AuAgF6 (R-3): theory against experiment

### Lattice constant a
| source | value | notes |
|---|---|---|
| PBEsol | 5.68 Å | calculated |
| r2SCAN | 5.458 Å | calculated |
| measured | 5.283 Å | - |

### Lattice constant c
| source | value | notes |
|---|---|---|
| HSE06 | 14.93 Å | calculated |
| r2SCAN | 14.53 Å | calculated |
| PBEsol | 14.41 Å | calculated |
| measured | 15.045 Å | 299 K, synchrotron powder XRD |
| measured | 15.053 Å | - |